Pr3Si2S8Br (C2/c); r²SCAN; bulk modulus: 51 GPa
tetragonal BaIr2Ga2 (I4/mmm, #139); r²SCAN; nearest neighbours (Ir–Ga): 2.48 Å; nearest neighbours (Ba–Ir): 3.45 Å
tetradymite (Bi2Te2S) (R-3m); HSE06; calculated band gap: 0.8 eV [observed: band gap = 0.22 eV (polycrystal, from the Seebeck coefficient against temperature)]
Zn3TeO6 (C2/c); r²SCAN; energy above hull: 0.0 meV/atom; cohesive energy: 3.85 eV/atom; density: 6.07 g/cm³; formation energy with spin-orbit coupling: -1.465 eV/atom
CsMgAsS3 (P21/m); r2SCAN+rVV10; mean Bader basin volume (Cs): 36.9 Å³; mean Bader basin volume (As): 17.2 Å³; mean Bader basin volume (Mg): 6.1 Å³; mean Bader basin volume (S): 33.1 Å³
cubic Rb2NaMnBr6 (Fm-3m, #225); r2SCAN+U+rVV10; interband ε2 (0.5 eV): 6.2; interband ε2 (0.75 eV): 2.8; interband ε2 (1 eV): 5.3; interband ε2 (1.25 eV): 0.73; interband ε2 (1.5 eV): 0.25; interband ε2 (2 eV): 0.12
orthorhombic La2SeS2 (Immm, #71); r2SCAN+rVV10; nearest neighbours (La–S): 2.86 Å; nearest neighbours (La–Se): 3.05 Å
tetragonal LaNiIrGe2 (I-4m2, #119); r²SCAN; resistivity times mean free path along worst axis: 23.6 ×10⁻¹⁶ Ω m²; spin polarisation of current: 13 %
tetragonal CaAu2ZnAl (I-4m2, #119); r²SCAN; resistivity times mean free path along worst axis: 15.7 ×10⁻¹⁶ Ω m²
tetragonal LaCe3B24 (P4/mmm, #123); r²SCAN; volume: 10 Å³ per atom
rhombohedral Ag6SbAsS6 (R3, #146); r²SCAN; electrons per atom (filled shells, Ag 4d): 9.8; band centre from the valence band top (filled shells, Ag 4d): -3.89 eV; electrons per atom (filled shells, Sb 5s): 1.8; band centre from the valence band top (filled shells, Sb 5s): -9.06 eV; electrons per atom (filled shells, Sb 5p): 2.5; electrons per atom (filled shells, As 4s): 1.8
monoclinic Rb3La2NdTe6 (C2/m, #12); r2SCAN+rVV10; electron mass (along b): 0.51 m_e; electron mass (along a): 0.52 m_e; electron mass (normal to the ab plane): 0.70 m_e